{"compound": "tetragonal Na2La2Mn2AlO10", "space_group": "I4/mmm", "method": "r²SCAN", "remark": "the magnetic order is undecided", "size of the spin polarisation at Fermi level [%]": 83, "lead of parallel spins over the best other order [meV per magnetic atom]": 1}
{"compound": "spinel ZnGa2O4", "method": "r²SCAN", "bulk modulus [GPa]": 198, "measured": "bulk modulus 233 GPa (spinel)"}
{"compound": "triclinic Li2Cr2O7", "space_group": "P-1", "method": "r²SCAN+rVV10", "magnetic moment [μB/atom]": 0.00}
{"compound": "rhombohedral AlTiN2", "space_group": "R-3m", "method": "r²SCAN", "density [g/cm³]": 4.79, "energy above competing phases [meV/atom]": 216, "cohesive energy [eV/atom]": 6.03, "states at Fermi level [per eV per atom]": 0.32}
{"compound": "tetragonal Sc2HfN3", "space_group": "I4/mmm", "method": "LAK", "density [g/cm³]": 7.38, "states at Fermi level [per eV per atom]": 0.17}
{"compound": "trigonal Sc2IrTe6", "space_group": "P-3m1", "method": "r²SCAN+rVV10", "magnetic moment [μB/atom]": 0.00}
{"compound": "triclinic TlMg7RhSn15O40", "space_group": "P1", "method": "HSE", "volume [Å³/atom]": 13.0}
{"compound": "trigonal MnCoSb2", "space_group": "P-3m1", "method": "r²SCAN", "largest atomic moment [μB]": 3.80, "magnetisation [T]": 0.67, "size of the spin polarisation at Fermi level [%]": 41, "lead of parallel spins over the best other order [meV per magnetic atom]": 51}
{"compound": "tetragonal PdCu2Zn", "space_group": "P4/mmm", "method": "r²SCAN", "density [g/cm³]": 9.72, "energy above competing phases [meV/atom]": 24, "cohesive energy [eV/atom]": 3.61, "states at Fermi level [per eV per atom]": 0.20}
{"compound": "hexagonal Hf3SnN2(0001)", "space_group": "P6_3/mmc", "system": "slab: large", "method": "learned potential, on a structure that it relaxed and DFT didn't", "adsorption energy of CO by a learned potential, on a structure that it relaxed and DFT didn't [eV]": -3.25}
{"compound": "Lu3Ga5O12 garnet", "method": "HSE", "theoretical least direct gap [eV]": 5.19, "theoretical band gap with spin-orbit coupling [eV]": 5.18, "density [g/cm³]": 7.81, "energy above competing phases [meV/atom]": -25, "measured": "optical gap 5.53 eV (295 K, absorption onset)"}
{"compound": "tetragonal BaB2S", "space_group": "P4/nmm", "method": "r²SCAN+rVV10", "mean surface energy of the equilibrium shape [J/m²]": 0.64, "share of the equilibrium shape on its main form of face [%]": 62, "flatness of the equilibrium shape": 3.4, "elongation of the equilibrium shape": 1, "sphericity of the equilibrium shape": 0.71, "formation energy of a 5 nm particle [eV per atom]": -1.099}
{"compound": "tetragonal LiMg2InO4", "space_group": "I4/mmm", "method": "r²SCAN+rVV10", "formation energy [eV/atom]": -2.49}
{"compound": "orthorhombic Ca5Si4B30", "space_group": "Pmma", "method": "r²SCAN", "formation energy [eV/atom]": -0.40}
{"compound": "Sr10Nb6O25", "space_group": "P-6", "method": "HSE", "theoretical band gap [eV]": 3.51}
{"compound": "monoclinic CuHgBeAlTe4", "space_group": "Pc", "method": "r²SCAN", "shear modulus [GPa]": 26, "Young's modulus [GPa]": 66}